Within r²SCAN, Mg2Ti2C in P-3m1, No. 164 is found to have a formation enthalpy of -0.45 eV/atom.

Experiment gives CoO (Fm-3m) a formation enthalpy of -237.9 kJ/mol. CoO in Cmc21 was studied in r²SCAN+U, where its formation enthalpy equals -1.23 eV/atom.